Calculated properties

Task: estimate the DFT-r2SCAN result for AgCuO$_{2}$ (C2/m, #12).
Answer: atomic volume 12.0 A^3/atom
Experimentally, AgCuO2 (R-3m) has a volume of 12.39 Å³/atom (diffraction).

Task: estimate the DFT-r2SCAN result for Mg$_{2}$ZnAs$_{2}$ (P3m1, #156).
Answer: atomic volume 20.0 A^3/atom

Q: What does DFT-HSE06 give for LaN (R3m)?
A: The atomic volume is 18.6 A^3/atom.
Experimentally, LaN (Fm-3m) has a volume of 18.50 Å³/atom (diffraction).

Task: estimate the r2SCAN+rVV10 result for Cs2Cu4O3 (C2/m).
Answer: atomic volume 21.9 A^3/atom

Q: What does DFT-r2SCAN give for Er$_{3}$Pt$_{2}$ (C2/m, #12)?
A: The atomic volume is 23.6 A^3/atom.

Task: estimate the optB86b-vdW result for TlBiCl$_{6}$ (R3, #146).
Answer: atomic volume 29.4 A^3/atom

Q: What does vdW-DF-cx give for Be$_{4}$TeSe$_{3}$ (R3m, #160)?
A: The atomic volume is 18.5 A^3/atom.

Task: estimate the DFT-r2SCAN result for La$_{2}$GdLuO$_{6}$ (P2$_{1}$/c, #14).
Answer: atomic volume 15.2 A^3/atom